| crystal | symmetry | case | functional | calculated bandgap energy [eV] | measured |
|---|---|---|---|---|---|
| NiAuIn | Imma | +3% uniaxial strain along [010], other dimensions held | OFR2 | 0.00 | - |
| MgGeN2 | R-3m | +0.5% uniaxial strain along [11-20] | HSE06@PBE | 3.56 | MgGeN2 (Pna21): band gap 4.28 eV (film, optical transmittance) |
| LaY3O6 | Cm | - | hybrid DFT (HSE06) | 5.53 | - |
| intermetallic HfInSn | #63 | - | r2SCAN+SOC | 0.00 | - |